Formula  Symmetry  System  Theory  Remark  Result  observed
Ra$_{2}$InTaO$_{6}$  Fm$\bar{3}$m, #225  -  DFT-r2SCAN  -  incompressibility 154 GPa  -
HfTi2AlN  Cmcm  (011) surface  DFT-r2SCAN  -  surface energy γ 2.17 J m⁻²  -
CsZr$_{6}$BCl$_{14}$  Cmce, #64  -  r²SCAN+rVV10  -  density 3.77 g/cm^3; energy relative to competing phases -41 meV/atom; atomisation energy per atom 4.96 eV per atom  -
Bi$_{2}$ZnO$_{5}$  Pbca, #61  -  DFT-r2SCAN  -  volume per atom 13.9 A^3/atom  -
LiCo$_{6}$Ni$_{4}$  P$\bar{3}$m1, #164  -  DFT-r2SCAN  the magnetic order is undecided  net magnetization 1.19 μ_B/atom  -
hexagonal Ca₂ThF₆  #194  (112̄2) face  r²SCAN+rVV10  perhaps lowered by a distortion  surface energy γ 0.67 J m⁻²  -
Ti$_{3}$W$_{2}$O$_{12}$  C2/m, #12  -  r²SCAN+U  -  heat of formation -2.76 eV per atom  -
Ta$_{2}$Nb$_{3}$O$_{11}$Cl$_{2}$  Amm2, #38  -  r²SCAN+D4  -  heat of formation -2.77 eV per atom  -
ZrMo3Te6I2  P63/mmc  -  r²SCAN+rVV10  -  incompressibility 36 GPa  -
SrTaF$_{7}$  P2$_{1}$/m, #11  -  DFT-r2SCAN  -  shear modulus 31.2 GPa; elastic modulus 79.5 GPa  -
Ti3NbMo2Ga5Ge7  C2  -  OFR2  -  calculated band gap 0.00 eV  -
Mn$_{3}$Al$_{2}$Si$_{3}$O$_{12}$  Ia$\bar{3}$d, #230  -  r²SCAN+U  -  volume per atom 9.8 A^3/atom  volume 9.81 Å³/atom (348 K, diffraction)
TbErBr$_{3}$  Pbam, #55  -  r²SCAN+rVV10  -  shear modulus 12 GPa; elastic modulus 28 GPa  -
ordered HgTe$_{0.2}$S$_{0.8}$  I$\bar{4}$, #82  -  r²SCAN+rVV10  -  incompressibility 56 GPa  -
NaSnP  P-3m1  -  r²SCAN+rVV10  -  density 3.79 g/cm^3; energy relative to competing phases 19 meV/atom; atomisation energy per atom 3.09 eV per atom  -
NaSrCaSiO$_{4}$F(010) surface  Ima2, #46  -  DFT-r2SCAN  -  surface energy γ 0.80 J m⁻²  -
Ra$_{4}$HgSb  Cmmm, #65  -  r²SCAN+D4  -  heat of formation -0.57 eV per atom  -
Tl2WO6  P2/c  -  DFT-r2SCAN  -  surface V_O formation energy 0.53 eV  -
Bi$_{23}$MoAs$_{8}$Te$_{23}$Se  P1, #1  -  DFT-HSE06  -  calculated band gap 0.31 eV  -
Cu$_{2}$Al  Cmcm, #63  -  DFT-r2SCAN  -  volume per atom 12.3 A^3/atom  -
Nd$_{3}$CuSiS$_{7}$  P6$_{3}$, #173  -  DD-r²SCANH  4f levels left out  E$_{g}$^dir − E$_{g}$ (DD-r2SCANH) 0.17 eV  -
AcCu$_{3}$(110) surface  Immm, #71  -  r²SCAN+rVV10  -  work function φ 2.94 eV  -
wurtzite BAs(10$\bar{1}$0) surface  P6$_{3}$mc, #186  -  DFT-r2SCAN  -  ionization potential 4.82 eV  -
Ti9Nb3Sn3C8As3  Pm  -  DFT-PBEsol  -  calculated band gap 0.00 eV  -